DFT results

Calculations on ordered Mg0.25Zn0.75O [Amm2] with HSE06@PBE yield a calculated E_gap of 2.98 eV. Experiment gives Mg0.25Zn0.75O (alloy, wurtzite, P63mc) a band gap of 3.8 eV (film, 300 K, optical absorption).
Calculations on barium indium niobate (Ba2InNbO6) [P4/mmm] with r2SCAN yield a calculated E_gap of 0.33 eV.
Calculations on tetragonal CrB [I41/amd] (-1.5% uniaxial strain along [100]) with r2SCAN yield a calculated E_gap of 0.00 eV. When unstrained CrB (orthorhombic, Bf type, Cmcm) is measured, the band gap is 0 eV (metallic, no gap).
Calculations on Sc4YBN6 [P3m1] with r2SCAN yield a calculated E_gap of 1.11 eV.
With r2SCAN, we obtain for Zn2Al2O5 [P63/mmc] (at 8 GPa) a calculated E_gap of 2.82 eV.
Calculations on Sr2ZrRuO6 [I4/m] (under uniaxial strain of -2% in the [001] direction) with PBE yield a calculated E_gap of 0.00 eV.
Calculations on thallium bismuth diselenide (TlBiSe2) [R-3m] (at 3 GPa) with HSE06 yield a calculated E_gap of 0.32 eV.
Calculations on wurtzite GaN [P63mc] with GW (G0W0 from PBE) yield a calculated E_gap of 3.12 eV. Measurements on it find a band gap of 3.4 eV (wurtzite, at Γ).
With HSE06@PBE, we obtain for LaYAl2O6 [P-3m1] a calculated E_gap of 5.15 eV.
Calculations on HfTi2SiO8 [Pmmm] with PBEsol yield a calculated E_gap of 1.34 eV.
Calculations on AuSbF4 [Cmmm] with HSE06@PBE yield a calculated E_gap of 1.71 eV.
Calculations on MoW2 [I4/mmm] (on the lattice of NbW2) with PBE+SOC yield a calculated E_gap of 0.00 eV.
Calculations on Pt3TeO6 [R3] with PBEsol yield a calculated E_gap of 0.00 eV.
Calculations on ordered Mg0.5Cd0.5S [P4/mmm] with r2SCAN yield a calculated E_gap of 0.69 eV.
Calculations on WCrN2 [P3m1] with HSEsol yield a calculated E_gap of 0.00 eV.
Calculations on Mn2GaAlGe2 [P4mm] (biaxial ε_∥ = -2.4%, (110) plane) with PBEsol yield a calculated E_gap of 0.00 eV.